First-principles data

Crystal & Space group & Case & Method & Remark & Result & measured \\
\hline
Mo4S3Te4Se & Pm & - & HSE06@PBE & - & calculated bandgap energy 1.0 eV & - \\
AlGaMgO$_{4}$(11$\bar{2}$0) surface & R3m & d$_{slab}$ = 6.3 Å & PET-MAD-S 1.6 (machine-learned potential) & - & surface energy γ 1.0 J m⁻² & - \\
Mg$_{2}$Al$_{5}$ & I4/mmm & Hg-for-Mg substitution, sublattice concentration 1/10 & DFT (PBEsol) & - & energy of substitution -0.1 eV & - \\
ordered BiSI$_{0.75}$Cl$_{0.25}$ & Pm & - & r2SCAN+D3(BJ) & - & hole effective mass (harmonic mean over directions) 0.886 m_0; energy relative to the composition-weighted average of BiSCl and BiSI in their Pnma forms 8.308 meV/atom & - \\
Zn4Te3Se & Amm2 & - & PET-OMAD-S (machine-learned potential) & - & elastic Debye temperature θ$_{D}$ 226.9 K & - \\
Mg4SnGeSi2N8 & P1 & - & DFT-LDA & - & ΔH$_{f}$ -1.3 eV/atom & - \\
TaMoSe$_{2}$S$_{2}$ & - & nanosheet & r2SCAN+rVV10 & - & density of states within about 0.4 eV of the Fermi energy 0.466 states/eV per atom; alloy formation energy referenced to the corresponding TaMoSe$_{4}$ and TaMoS$_{4}$ sheets -3.980 meV/atom & - \\
LuGa3 & - & (111) film, about 10 Å thick & PBE+D3(BJ) & doubtful & density of states within about 0.2 eV of the Fermi energy 0.441 states/eV per atom & - \\
MnTe (manganese monotelluride) & P$\bar{3}$m1 & - & DFT (PBEsol) & - & cell length a 3.987 Å; c lattice constant 6.241 Å & - \\
ordered AlP$_{0.25}$As$_{0.75}$(010) surface & Cm & d$_{slab}$ = 4.0 Å & HSE06@PBE & - & calculated direct gap E$_{g}$,dir 2.890 eV & - \\
alpha′-Ag$_{3}$In & - & - & r2SCAN+D3(BJ)-ATM & - & volume per atom 18 Å^3/atom & volume 17.79 Å³/atom (diffraction) \\
Pt$_{2}$Ga$_{3}$ & P$\bar{3}$m1 & neutral vacancy on the Ga sublattice (11-fold site), 30-atom host supercell & DFT (r2SCAN) & - & mean outward relaxation of the nearest neighbours around the defect -0.075 Å; largest displacement of a host atom 0.247 Å & - \\
LaTe$_{3}$ (lanthanum tritelluride) & Cmcm & nanosheet, 1 layer thick & DFT-LDA & doubtful & cleaving energy 0.3 J m⁻² & - \\
Tl3AsSe3 & R3m & (11-20) surface, 4.9 Å film & revPBE & - & ionisation energy 4.3 eV & - \\
α-silver gallate & R$\bar{3}$m & neutral O self-interstitial, pure-element reservoirs, 28-atom supercell & vdW-DF2 & doubtful: it includes the strain energy of another functional's geometry & formation energy E$_{f}$ 2.9 eV & - \\
MgNi$_{4}$S$_{6}$(0001) surface & R$\bar{3}$ & d$_{slab}$ = 5.3 Å & MACE-MPA-0 (machine-learned potential) & - & surface energy γ 1.0 J m⁻² & - \\